Simulation summary

Calculations on NbMoSi4C6 [Pmm2] with HSE06 hybrid DFT yield a theoretical bandgap of 0.00 eV.
Calculations on GaIn3BAs5 [Cm] with r2SCAN meta-GGA yield a maximum zone-centre phonon frequency ω_max of the modelled cell of 588.8 cm⁻¹ and an excess enthalpy over a mechanical mixture of Cm GaB4As5 and Cm GaIn4As5 of 102.1 meV per atom.
With HISS, we obtain for ordered BaGa2Te1.5Se2.5 [Pm] a theoretical bandgap of 2.42 eV.
With rev-vdW-DF2, we obtain for BN [P63/mmc] (starting model isostructural with NiAs) a cell volume per atom of 5.4 A^3/atom. As measured, BN (F-43m) has a volume of 5.91 Å³/atom (diffraction).
With DFT (PBEsol), we obtain for Ca2Mg3Cu [R-3m] a D(E) averaged from about 0.2 eV below to about 0.2 eV above EF of 0.704 states/eV per atom, an arithmetic mean of the Voigt and Reuss shear moduli of 17.88 GPa, an E_VRH of 46.09 GPa, an elastic stiffness coefficient c11 of 60.17 GPa, an elastic stiffness coefficient c12 of 24.74 GPa and an elastic stiffness coefficient c13 of 24.18 GPa.
Calculations on Cu2IrZn [P4/mmm] with r2SCAN meta-GGA yield a cell volume per atom of 12.6 A^3/atom.
With RPA@r2SCAN, we obtain for W2B [I4/mcm] (remark: doubtful: it includes the strain energy of another functional's geometry) an E_f of -0.26 eV per atom. Experimentally, it has a formation enthalpy of -65.3 kJ/mol, or -0.226 eV/atom (tetragonal C16 CuAl2-type, 298 K).
With DFT (PBEsol), we obtain for ordered Ga0.6Al0.4P0.4Sb0.6 [R3m] (under biaxial strain of +1% in the (0001) plane, other dimensions fixed) a theoretical bandgap of 0.16 eV.